Computed values

| Formula | Symmetry | Theory | B_0 [GPa] | measured |
|---|---|---|---|---|
| Co₃Ag | Pmmn | PET-OMat-S (machine-learned potential) | 147 | - |
| KRbSr₂Cl₆ | Cmmm | DFT-PBE | 20 | - |
| Cs₂HI | P4/mbm | PET-MAD-S 1.6+D3(BJ) (machine-learned potential) | 11 | - |
| BeFeCo₂ | Fm3̄m | MACE-MPA-0 (machine-learned potential) | 196 | - |
| WMoSi₄ | C2/m | MACE-MPA-0 (machine-learned potential) | 278 | - |
| Pd4Te3S5 | R3 | PET-OMat-S (machine-learned potential) | 80 | - |
| FeRu | P4/mmm | DFT-PBE | 292 | - |
| TaP | P6̄m2 | DFT-PBEsol | 216 | TaP (I41md): bulk modulus 225 GPa (synchrotron XRD in a diamond anvil cell) |
| In₂Ga₃N₅ | C2 | DFT-PBEsol | 165 | - |
| RuCoAl₂ | P2₁ | PET-OMat-S (machine-learned potential) | 172 | - |
| Y₂GaSc₉N₁₂ | C2/m | MACE-MPA-0+D3(BJ) (machine-learned potential) | 191 | - |
| InN | F-43m | SevenNet-l3i5 (machine-learned potential) | 126 | InN (wurtzite, P63mc): bulk modulus 140 GPa (300 K, adiabatic, derived from measured elastic constants) |
| TiSnS4 | Imma | PET-OMat-S (machine-learned potential) | 40 | - |
| Sc₂Ga₂SiO₈ | C2/m | SevenNet-0 (machine-learned potential) | 149 | - |
| Sn₂SiGeS₄Se₄ | C2 | DFT-PBEsol | 17 | - |
| PtIr₃Ge₂Si₂ | Pm | MACE-MPA-0 (machine-learned potential) | 196 | - |
| ZnCdS2 | P-4m2 | PBEsol+D3(BJ) | 71 | - |
| Ta₆SnSb | Pm3̄ | SevenNet-l3i5 (machine-learned potential) | 181 | - |
| ZrTaC₂ | P4/mmm | PET-OMAD-S (machine-learned potential) | 262 | - |
| NaAuPb | Fmmm | DFT-PBEsol | 42 | - |
| In₂Ga₂S₂TeSe | P31m | PET-OMat-S+D3(BJ) (machine-learned potential) | 28 | - |
| ScGaAl₂O₆ | R3 | SevenNet-l3i5 (machine-learned potential) | 199 | - |
| AlIn₃O₆ | R3 | DFT (LDA) | 192 | - |
| InGaS₃ | Cm | DFT-PBE | 24 | - |